Computed values

We ran PBEsol on tetragonal barium lead tin oxide (BaPb₂Sn₃O₉) in P4/mmm (+1.5% uniaxial strain along [110]) and found that its volume is 14 A^3/atom.
In the lab, YbNiSb (F-43m) shows a volume of 20.23 Å³/atom (diffraction). We ran SevenNet-l3i5 (machine-learned potential) on half-Heusler YbNiSb and found that its volume is 22 A^3/atom.
In experiments on unstrained Fe3C (Pnma), the volume is 9.68 Å³/atom (220 K, diffraction). When Fe3C in Pnma (-1.6% biaxial strain in the (001) plane) is calculated with PBEsol, the volume is 9 A^3/atom.
We ran PBE on PtNi3 in C2/m (+1% uniaxial strain along [001]) and found that its volume is 12 A^3/atom.